Simulation summary

[rVV10] 1T-TiSe2: volume = 23 Å³/atom; vs expt.: volume 21.60 Å³/atom (diffraction)
[GGA-PBEsol] RbCuZrSe3 (Cmcm, #63): formation energy = -1.1 eV/atom
[rVV10] SrBi2O6 (P-31m): volume = 17 Å³/atom; vs expt.: volume 15.77 Å³/atom (diffraction)
[MACE-MPA-0 (a learned potential that was trained on PBE), at its own relaxed structure and not DFT's] cementite (Fe3C) (Pnma): formation energy = 0.1 eV/atom; vs expt.: formation enthalpy 24 kJ/mol (orthorhombic)
[rev-vdW-DF2] zinc-blende InSb (F-43m): volume = 36 Å³/atom; vs expt.: volume 33.85 Å³/atom (diffraction)
[G0W0 from r²SCAN, plus r²SCAN's shift by spin-orbit coupling] PdSe (P4_2/mbc, #135), at the r2SCAN geometry: calculated band gap = 0.7 eV; vs expt.: PdSe (B34, P42/m): band gap 0.2 eV (polycrystal, thermal gap, n-type)
[PBE0] CaI2 (P-3m1, #164): volume = 46 Å³/atom
[GGA-PBE] Zr2Ga (I4/mcm): formation energy = -0.5 eV/atom; vs expt.: formation enthalpy -160.2 kJ/mol (powder, high-temperature direct synthesis calorimetry)
[revTPSS] KCu4AsS4 (P2_1, #4): calculated least direct gap = 1.14 eV
[BLYP] CaF2 (Fm-3m): formation energy = -4.1 eV/atom; vs expt.: formation enthalpy -1215 kJ/mol (298.15 K)
[r²SCAN] ZrSi2 (Cmcm): lattice constant b = 14.880 Å, lattice constant c = 3.662 Å; vs expt.: a = 3.698, b = 14.761, c = 3.665 Å (X-ray powder diffraction, on the paper's own axes)
[PBE0] UAs2 (P4/nmm, #129): spin moment of U = 1.94 μB; vs expt.: ordered moment 1.6 μB (tetragonal, for U, neutron diffraction)
[vdW-DF-cx] GdB6 (Pm-3m): isotropic shear modulus = 94.4 GPa, isotropic Young's modulus = 239 GPa, isotropic Poisson's ratio = 0.266, elastic constant C11 = 465 GPa, elastic constant C12 = 22.3 GPa, elastic constant C13 = 22.3 GPa; vs expt.: Young's modulus 209 GPa (polycrystal, 96.7% dense), C11 467 GPa (single crystal, 200 K, ultrasonic), C12 51 GPa (single crystal, 200 K, ultrasonic)
[vdW-DF-cx] cubic Na2WO4: volume = 14 Å³/atom; vs expt.: volume 13.59 Å³/atom (298 K, diffraction)
[MS2] TiOCl (Pmmn, #59): volume = 18 Å³/atom; vs expt.: volume 17.14 Å³/atom (diffraction)
[rev-vdW-DF2] α-CoI2 (P-3m1): formation energy = 0.0 eV/atom; vs expt.: formation enthalpy -88.7 kJ/mol (298 K)
[SCAN] seligmannite (PbCuAsS3): calculated band gap = 1.0 eV; vs expt.: band gap 1.33 eV (295 K)
[B3LYP] 6H-B Ba3NiSb2O9: spin moment of Ni = 1.67 μB
[HISS] Cs3As (P6_3cm, #185), structure relaxed with r2SCAN+rVV10: calculated least direct gap = 0.86 eV
[r²SCAN+D3] fluorite CdF2: longitudinal speed of sound = 5.03 km/s, transverse speed of sound = 2.34 km/s, Debye temperature = 330 K; vs expt.: longitudinal speed of sound 4.829 km/s (fluorite, 295 K, Hill average of single-crystal constants, ultrasonic pulse), transverse speed of sound 2.274 km/s (fluorite, 295 K, Hill average of single-crystal constants, ultrasonic pulse), Debye temperature 328 K
[MS2] zinc-blende GaP (F-43m, #216): TO phonon at Γ = 366 cm⁻¹; vs expt.: zone-centre TO phonon 365 cm⁻¹ (zincblende, k = 0)
[vdW-DF3-opt2] phenacite-type Ge3N4: formation energy = -0.1 eV/atom; vs expt.: Ge3N4 (phase not stated): formation enthalpy -61.9 kJ/mol (298 K)
[G0W0 from r²SCAN] Ba2YInSe5 (Cmc2_1, #36), structure relaxed with r2SCAN+rVV10: calculated least direct gap = 2.56 eV; vs expt.: band gap 2.31 eV (powder, diffuse reflectance)
[PBE0] EuOs4Sb12 (Im-3): calculated band gap = 0.8 eV